DFT results

formula; space group; case; functional; remark; result; lab value
SnHfSe2Te2; Cm, #8; -; rVV10; -; lowest optical phonon at the zone centre (negative if imaginary) 32.06 cm⁻¹; -
NbInS3; P21/m, #11; -; PBEsol+DMFT; -; "largest lasting moment of a d shell in the paramagnet 0.000 μB; largest instantaneous moment of a d shell 1.653 μB; mass enhancement of the quasiparticles 1.048"; -
Ti2LaKO6; Amm2, #38; same cell size and shape as KLaHf2O6; TPSS; -; electron effective mass 2.14 m_e; -
LiNaRb4B2P4; Cm, #8; -; PBEsol; -; "hole mass (harmonic mean over directions) 1.151 m_e; median energy of the optical transitions 4.024 eV"; -
tetragonal potassium niobate; -; (110)-plane biaxial strain: -1%; PBEsol; -; "energy relative to the unstrained cell 2.331 meV/atom; mean in-plane stress, positive in tension -2.683 GPa"; -
vanadium monoselenide (VSe); P63/mmc, #194; +2% (0001) biaxial strain, out-of-plane dimension fixed; HSE06; not the ground state; magnetic moment 1.5 μB/atom; -
Fe2Sr3Ge4O14; C2, #5; -; PBE+U; -; magnetic moment 0.0 μB/atom; -
BiNaK2; P63/mmc, #194; -; PBEsol; -; volume 39 Å³/atom; -
TcUC2; Pnma, #62; -; revTPSS; -; density of states within about 0.4 eV of the Fermi level 1.198 states/eV per atom; -
Pt7Ta6; R-3m, #166; -; HSE06; -; volume 16 Å³/atom; -
RhIrSrO6; P-31m, #162; -; LDA; -; "density of states within about 0.4 eV of the Fermi level 0.771 states/eV per atom; spin polarisation near the Fermi level 2.77 %; largest spin moment on one atom 0.356 μB"; -
Cs3Cl2Br; P-6m2, #187; -; PBEsol; -; electron effective mass 0.40 m_e; -
Ge4SSe2Te; P4/mmm, #123; -; PET-MAD-S 1.6 (machine-learned potential); without LO-TO splitting; highest zone-center phonon 187 cm-1; -
Mn2Ag2MgO6; R-3, #148; -; HSE06; -; "lattice constant a 5.012 Å; lattice constant c 17.53 Å; density 5.825 g/cm³; mean distance to the nearest neighbour 2.025 Å"; -
NbTlF8; Amm2, #38; -; PBEsol; -; electron effective mass 0.48 m_e; -
Fe5BGe2; I4/mcm, #140; (100)-plane biaxial strain: +2%; PBEsol; -; magnetic moment 1.2 μB/atom; -
BeCd5SSe5; P3m1, #156; -; LDA; -; volume 25 Å³/atom; -
tin selenide (SnSe); P21/m, #11; -; M06-SX; -; calculated band gap 1.2 eV; SnSe (orthorhombic layered, Pnma): band gap = 0.98 eV (80 K, optical absorption)
PdCaP; P63/mmc, #194; -; MACE-MPA-0 (machine-learned potential); -; "elastic constant C44 32.14 GPa; Poisson's ratio (Hill average) 0.322; longitudinal speed of sound in a polycrystal 4.916 km/s; transverse speed of sound in a polycrystal 2.517 km/s; elastic Debye temperature 309.1 K"; -
Sn3Pb3Se5Te; P3m1; -; PBEsol; doubtful: the gap is so narrow that the bands may be crossed or inverted; calculated smallest direct gap 0.075 eV; -
SnCdCl6; R-3, #148; -; HSE06+BSE; -; "binding energy of the lowest direct exciton 0.687 eV; energy of the lowest bright exciton 2.734 eV; reflectance at 589 nm 13.48 %; refractive index at 589 nm 2.161"; -
Co8W3Ta; P-4m2, #115; -; PBEsol; -; magnetic moment 0.1 μB/atom; -
Fe5Pt3; C2/m; -; PBEsol+DMFT; -; "largest lasting moment of a d shell in the paramagnet 2.399 μB; largest instantaneous moment of a d shell 2.713 μB"; -
AlZnMg2; P63/mmc, #194; -; MS-PBEl; -; calculated band gap 0.0 eV; -
Ag2MgSiTeSe3; P1, #1; -; PBEsol; -; energy relative to the Cm order with 67% unlike pairs -13.09 meV/atom; -
InB2N3; P63/m, #176; pressurized to 3 GPa; B1WC; -; calculated band gap 2.7 eV; -
Ni9Pt2Ge; I4/mmm, #139; ordered I4/mmm structure with 67% unlike-atom pairs; PBEsol; -; magnetic moment 0.3 μB/atom; -
Ta2Pd3S8; P-3m1, #164; -; PET-OMat-S+D3(BJ) (machine-learned potential); -; bulk modulus 21 GPa; -
boron phosphide (BP); P63/mmc, #194; -; r²SCAN+rVV10; -; "lattice constant a 3.199 Å; density 1.980 g/cm³; mean distance to the nearest neighbour 1.847 Å; shortest distance from P to its first shell of neighbours 1.847 Å; longest distance from P to its first shell of neighbours 1.847 Å"; BP (cubic, F-43m): density = 2.97 g/cm³ (theoretical density)
Sr8AgN4; R-3m; -; PET-OMAD-S (machine-learned potential); -; volume 28 Å³/atom; -
CoPuC2; Amm2, #38; (001)-plane biaxial strain: +1.5%; CHGNet 0.3.0 (machine-learned potential); -; volume 12 Å³/atom; -
Ir2RhSc3Ge3; Amm2, #38; same cell size and shape as Sc3RhCo2Ge3; PBEsol; -; density of states within about 0.2 eV of the Fermi level 0.324 states/eV per atom; -